Ta5SbAs3 (No. 8), (001) biaxial strain, ε = -1%; DFT (PBEsol); longest As bond length in the first coordination shell: 2.928 Å; perpendicular strain ε⊥ along the (001) normal: 0.690 %
CuSbBr2I2 (No. 10), P = 1.5 GPa; PBE+D3(BJ); lattice parameter a: 6.251 Å; b-axis length: 3.975 Å; cell length c: 7.014 Å; volumetric mass density: 5.711 g/cc; avg. NN distance rNN: 2.789 Å; avg. NN distance at the Sb site (6 neighbors): 2.885 Å
wurtzite GaN (P63mc); DFT (PBEsol) (remark: without LO-TO splitting); highest phonon wavenumber at q = 0 (without LO–TO splitting): 677 cm-1 [experiment: highest zone-centre phonon = 692 cm⁻¹ (300 K, inelastic x-ray scattering)]
RbTi2PCl6 (P4/mmm); PET-OMat-S (machine-learned potential); Voigt–Reuss–Hill shear modulus: 17.79 GPa; VRH-averaged elastic modulus E: 45.81 GPa; c11: 65.15 GPa; c12: 21.31 GPa; c13: 21.61 GPa; c33: 64.28 GPa
wurtzite CdSe (P63mc); DFT (PBEsol) (remark: without LO-TO splitting); highest phonon wavenumber at q = 0 (without LO–TO splitting): 184 cm-1
CoPd3 (No. 123), P = 8 GPa; EAM (force field); atomic volume: 13.4 Å³/atom
ordered HgSe0.5Te0.5 (No. 115), keeping the Cd2SeTe lattice; MACE-MPA-0 (machine-learned potential) (remark: without LO-TO splitting); highest phonon wavenumber at q = 0 (without LO–TO splitting): 131 cm-1
PtAgCu2 (No. 10); SevenNet-0 (machine-learned potential) (remark: without LO-TO splitting); highest phonon wavenumber at q = 0 (without LO–TO splitting): 223 cm-1
CuInS2 (No. 12); DFT (PBE); E_form: -0.30 eV per atom [experiment: CuInS2 (I-42d): formation enthalpy = -221.7 kJ/mol, or -0.5744 eV/atom]
Al4HfZrC5 (No. 160), (0001) biaxial strain, ε = +2%; SevenNet-0 (machine-learned potential); atomic volume: 12.4 Å³/atom
Sr3SnZr2O9 (No. 65), P = 12 GPa; DFT (PBEsol); atomic volume: 13.0 Å³/atom
VZrCN (No. 160); r2SCAN meta-GGA; density of states within about 0.2 eV of the Fermi energy: 0.441 states/eV per atom; average Fermi velocity: 4.066 10⁵ m/s
Co3O4 (Fd-3m), at 4.5 GPa; optB88-vdW; theoretical energy band gap: 0.24 eV
ordered Sn0.5Si0.5O2 (No. 3), (100) biaxial strain, ε = -1.6%; DFT (PBE); theoretical Eg (direct): 2.076 eV
Mg3Sc3Tl2 (No. 38); MACE-MPA-0 (machine-learned potential); lowest ω_opt(Γ) (< 0 if imaginary): 54.19 cm-1
GeHf5N8 (No. 166); PET-OMat-S (machine-learned potential); compression modulus: 203 GPa
LuYCo4 (No. 216), under uniaxial strain of +2% in the [110] direction; PET-OMat-S (machine-learned potential); E(ε) − E(0): 1.454 meV per atom; uniaxial tensile stress (negative in compression): 1.579 GPa
CaTiO3 (No. 99); HSE06 hybrid DFT; theoretical energy band gap: 3.87 eV [experiment: CaTiO3 (Pnma): band gap = 3.24 eV (powder, diffuse reflectance)]
SrAl2SnO6 (I-42m), at 2 GPa; DFT (PBEsol); atomic volume: 10.2 Å³/atom
half-Heusler HfNiSn; r2SCAN meta-GGA (remark: without LO-TO splitting); highest phonon wavenumber at q = 0 (without LO–TO splitting): 228 cm-1
Ti4CoAl7 (Imm2), -4.5% biaxial strain in the (001) plane; DFT (PBEsol); density of states within about 0.4 eV of the Fermi energy: 0.564 states/eV per atom
ScBN2 (No. 123), P = 6 GPa; SevenNet-0 (machine-learned potential) (remark: without LO-TO splitting); highest phonon wavenumber at q = 0 (without LO–TO splitting): 597 cm-1
CaMgF4 (No. 31); PET-MAD-S 1.6+D3(BJ) (machine-learned potential); atomic volume: 10.9 Å³/atom
Cs2AgInCl6 (P4/mmm), on the lattice of Cs2AgGaCl6; DFT (PBEsol); density of states within about 0.2 eV of the Fermi energy: 0.099 states/eV per atom
fcc Fe; DFT (PBE); atomic volume: 10.7 Å³/atom [experiment: volume = 11.89 Å³/atom (diffraction)]
hexagonal Ge2Bi2Te5 (P-3m1), -0.5% biaxial strain in the (0001) plane; r2SCAN+rVV10; lattice parameter a: 4.283 Å; cell length c: 17.57 Å; volumetric mass density: 7.144 g/cc; avg. NN distance rNN: 3.007 Å; shortest bond length from Ge to its first coordination sphere: 2.976 Å; longest Ge bond length in the first coordination shell: 2.997 Å [experiment: unstrained Ge2Bi2Te5 (trigonal, P-3m1): a = 4.281, c = 17.265 Å (87 K), density = 7.17 g/cm³ (293 K, from X-ray cell)]
ordered Mg0.25Hg0.75S (No. 6); MACE-MPA-0 (machine-learned potential); lowest ω_opt(Γ) (< 0 if imaginary): 23.11 cm-1
ordered Hf0.25Zr0.25Ti0.5O2 (No. 8); RPBE (remark: doubtful: the cell may not be fully relaxed); conduction-band effective mass: 0.84 m₀
ordered AlSe0.625S0.375 (No. 6), (001) biaxial strain, ε = +0.8%; HSE06@PBE; theoretical energy band gap: 1.83 eV
Mg3SSe2 (No. 156), under uniaxial strain of -1.5% in the [11-20] direction; DFT (PBE); E(ε) − E(0): 0.926 meV per atom; uniaxial tensile stress (negative in compression): -0.764 GPa
WSeTe (No. 164); DFT (PBE) (remark: doubtful: it includes the strain energy of another functional's geometry); E_form: -0.20 eV per atom
CdMnS2 (No. 8); r2SCAN meta-GGA (remark: doubtful); directionally averaged hole effective mass (harmonic mean): 0.593 m₀